First-principles data

Task: estimate the DFT-LDA result for an ultrathin sheet of ordered Sb2Se1.5Te1.5 in Cm (2-layer-thick film) (remark: doubtful).
Answer: IP 5.36 eV

Task: estimate the mBJ result for MnNiTi2O6 (manganese nickel titanium oxide) in R3 (remark: not the ground state).
Answer: largest atomic spin magnetic moment 4.485 Bohr magnetons

Task: estimate the MACE-MPA-0 (machine-learned potential) result for a neutral Hf vacancy in HfZrO4 in P-4m2 (24-atom cell, from the pure elements).
Answer: formation energy 15.89 eV

Q: What does DFT (PBE) give for a neutral missing Nb atom (VNb) in lacunar spinel GaNb4Se8 (26-atom cell, μ_i = μ_i(pure element))?
A: The formation energy is 2.84 eV.

Q: What does DFT (PBEsol) give for ordered Ge0.5Si0.5O2 in I4_1md?
A: The volume per atom is 8.6 Å3/atom.

Q: What does DFT (PBEsol) give for the (010) surface of In2GaP3 in Imm2 (12.1 Å film)?
A: The surface formation energy is 0.72 J/m².

Task: estimate the DFT (PBE) result for TaNbCN in R3m.
Answer: a-axis lattice constant 3.153 Å and lattice constant c 15.52 Å

Task: estimate the DFT (PBEsol) result for the (110) facet of cobalt monogermanide in Pm-3m (8.2 Å thick layer).
Answer: magnetic moment per atom 0.15 μB/atom

Q: What does revPBE+D3(BJ) give for Cl substituting for S (site 2 of 3) in Cu3BiS3 in P212121 (1 in 12) (remark: doubtful: it includes the strain energy of another functional's geometry)?
A: The energy of substitution is 0.41 eV.

Task: estimate the DFT (PBEsol) result for the (100) surface of HfVO4 in P-421m (7.0 Å film) (remark: doubtful: differences from other cells or methods may come from unequal k-meshes, smearings or other settings).
Answer: spin polarisation of the electronic states near the Fermi level 99.30 %

Q: What does r2SCAN meta-GGA give for wurtzite aluminum nitride in P6_3mc?
A: The volume per atom is 10.4 Å3/atom.
In experiments on AlN (P63mc), the volume is 10.43 Å³/atom (diffraction).

Task: estimate the DFT (PBE) result for the (11-20) facet of intermetallic Ni2GaAl2 in P3m1 (8.0 Å thick layer) (remark: doubtful).
Answer: DOS within ~0.2 eV of E_F 0.467 states/eV per atom

Task: estimate the DFT (PBEsol) result for a neutral missing Sb atom (VSb) in ordered In0.75Al0.25P0.75Sb0.25 in R3m (32-atom cell, μ_i = μ_i(pure element)) (remark: doubtful: it includes the strain energy of another functional's geometry).
Answer: formation energy 1.08 eV

Task: estimate the r2SCAN meta-GGA result for Tl3AsSeS2 in Cm.
Answer: density ρ 6.904 g/cm^3, mean nearest-neighbour distance 2.609 Å, a-axis lattice constant 7.209 Å, length of lattice vector b 10.28 Å, lattice constant c 6.085 Å and angle β between the conventional lattice vectors a and c 117.5 degrees

Q: What does DFT (PBEsol) give for the (100) facet of LaSbTe in P4/nmm (6.6 Å thick layer)?
A: The electron work function is 4.16 eV.

Q: What does DFT-LDA give for an ultrathin sheet of ordered PtSe1.5Te0.5 in P3m1 (2-layer-thick film)?
A: The DOS within ~0.2 eV of E_F is 0.284 states/eV per atom.

Task: estimate the revPBE result for Bi substituting for Sn in ZrSnSe4 in P-3m1 (1 in 4) (remark: doubtful: it includes the strain energy of another functional's geometry).
Answer: energy of substitution 0.81 eV

Task: estimate the r2SCAN+D3(BJ) result for a sheet of Zr3Se2S4 in P-1 (2 layers).
Answer: mean nearest-neighbour distance 2.589 Å, thickness d from the bottommost to the topmost atom 9.239 Å and average layer spacing d_avg 6.017 Å

Task: estimate the MACE-MPA-0 (machine-learned potential) result for the (11-20) facet of WC-type tantalum monocarbide (6.1 Å thick layer).
Answer: surface formation energy 2.26 J/m²
When TaC (phase not stated) is measured, the mean surface energy is 1.29 J/m² (1373 K).

Q: What does r2SCAN+D3(BJ)-ATM give for a neutral missing S atom (VS) (site 2 of 2) in ordered ZnSe0.5S0.5 in P3m1 (32-atom cell, μ_i = μ_i(pure element)) (remark: doubtful: it includes the strain energy of another functional's geometry)?
A: The formation energy is 4.34 eV.

Task: estimate the LAK result for a Ti atom occupying a Sc lattice site (TiSc) (site 2 of 2) in YScAlN3 (yttrium scandium aluminum nitride) in P1 (site fraction 1/4) (remark: doubtful: it includes the strain energy of another functional's geometry).
Answer: energy of substitution 0.92 eV

Q: What does r2SCAN meta-GGA give for the (11-20) surface of WSiC2 in R3m (9.3 Å film)?
A: The electron work function is 4.63 eV.

Q: What does r2SCAN meta-GGA give for Ti2GeO6 in C222 (remark: doubtful: the cell and its end members may not have kept one structure)?
A: The enthalpy of mixing ΔH_mix from the P6222 end members TiO2 and GeO2 is -16.50 meV per atom.

Task: estimate the DFT (PBE) result for a neutral missing Si atom (VSi) (site 2 of 4) in PbGeSi4 in P3m1 (supercell of 24 atoms).
Answer: DOS within ~0.4 eV of E_F 0.254 states/eV per atom